Computed values

* indium monosulfide [P63/mmc, hexagonal]: PBE+D3(BJ) calculated lowest direct bandgap 0.779 eV; vs observed: InS (orthorhombic, Pnnm): smallest direct gap = 2.58 eV (single crystal, 10 K, optical absorption)
* anti-Ruddlesden-Popper Ca4Sb2O [I4/mmm, tetragonal]: PBE+D3(BJ) calculated lowest direct bandgap 1.108 eV